DFT results

Crystal  Space group  System  measured  Method  Remark  Calculated electronic band gap [eV]
Ge3C  R3m, #160  -0.75% [11-20] uniaxial strain  -  optB88-vdW  -  0.00
Pd2Cl5F3  Cm, #8  -  -  MN12-SX  -  1.73
Nb10CoRh  C2/m, #12  -  -  HISS  -  0.00
ScV3O4Br4  Fmm2, #42  -  -  HISS  -  3.43
HfHgS2  R-3m, #166  -  -  HSE06  -  0.34
Li2MgHgF6  R3, #146  -  -  DD-PBE0  -  7.73
InGaAlN3  P3m1, #156  -3% biaxial strain parallel to (11-20)  -  PBEsol  -  0.86
Ba2Sn  I4/mmm, #139  -  -  PBEsol  -  0.00
Pt2CuIn  Fm-3m, #225  -  -  HSE06  -  0.00
RbKNa2S2  P4mm, #99  -  -  ωB97X  -  7.91
NaAuO2  Cmcm  -  -  DD-r2SCANH  -  3.57
MgHgTe2  I-42d, #122  2 GPa  -  r2SCAN  -  1.41
Pt4Pd6LiCu  I4/mmm, #139  -  -  HSE06  -  0.00
Ga2Al3N5  Imm2  at 10 GPa  Ga2Al3N5 (alloy, P63mc): band gap = 5.0 eV (film, 10 K, band-edge photoluminescence peak)  rMGGAC  doubtful: the run may have ended in a false, metastable or unconverged electronic or spin state  4.01
SrMg2N2  P-3m1, #164  +2% biaxial strain parallel to (0001)  -  r2SCAN  -  2.26
Au2HfCl2Br4  C2/m  -  -  HSE06  -  2.53